First-principles data

Within r²SCAN, GeSi3 (C2/m) is found to have a volume of 21 Å3/atom.

Within r2SCAN+U, CrGa2O5 (P63/mmc) is found to have a volume of 11 Å3/atom.

Within r²SCAN, Ga8Co4Y (I4/mmm) is found to have a volume of 14 Å3/atom.

silicon monoxide (C2221) was studied in r²SCAN, where its volume equals 15 Å3/atom.

Within r²SCAN, PdFeRe2 (P-6m2) is found to have a volume of 14 Å3/atom.

Within r2SCAN+rVV10, Zn3Cu2S4 (Cm) is found to have a volume of 19 Å3/atom.

VAl3O7 (R3m) was studied in r²SCAN, where its volume equals 11 Å3/atom.

Within r²SCAN, CuNi2Li6N3 (R-3) is found to have a volume of 11 Å3/atom.

As measured, LiAlO2 (P41212) has a volume of 10.43 Å³/atom (345 K, diffraction). Within r²SCAN, lithium aluminate (I-42d) is found to have a volume of 10 Å3/atom.

Within r²SCAN, Cu2SrF6 (C2/c) is found to have a volume of 14 Å3/atom.

W2Fe6C (Cmmm) was studied in r²SCAN, where its volume equals 12 Å3/atom.

RuHfCu2S5 (P1) (no spin) was studied in r2SCAN+rVV10, where its volume equals 18 Å3/atom.

Within r2SCAN+U+rVV10, Cr2Fe2O9 (P-1) is found to have a volume of 13 Å3/atom.

Pa5Se4S (R-3m) was studied in r²SCAN, where its volume equals 24 Å3/atom.

Nb2OTe2 (P21/m) was studied in r2SCAN+rVV10, where its volume equals 22 Å3/atom.

Within r²SCAN, Sr3La2As4 (R-3m) is found to have a volume of 32 Å3/atom.

Experimentally, MnAlGe (P4/nmm) has a volume of 15.15 Å³/atom (diffraction). Cu2Sb-type manganese aluminum germanide was studied in r²SCAN, where its volume equals 15 Å3/atom.

Within r²SCAN, BaSrIn2Se5 (Pca21) is found to have a volume of 31 Å3/atom.

HfMn2Se4 (P2/c) was studied in r2SCAN+rVV10, where its volume equals 22 Å3/atom.

IrZrYO6 (P21/c) (no spin) was studied in r²SCAN, where its volume equals 12 Å3/atom.

YbSiBr6 (P-3) was studied in r2SCAN+rVV10, where its volume equals 36 Å3/atom.

Ga3MnO6 (P-1) was studied in r2SCAN+U, where its volume equals 11 Å3/atom.

Within r2SCAN+rVV10, VMn4Cu3Te8 (P-42m) is found to have a volume of 26 Å3/atom.

TiGe5 (P21/m) was studied in r²SCAN, where its volume equals 20 Å3/atom.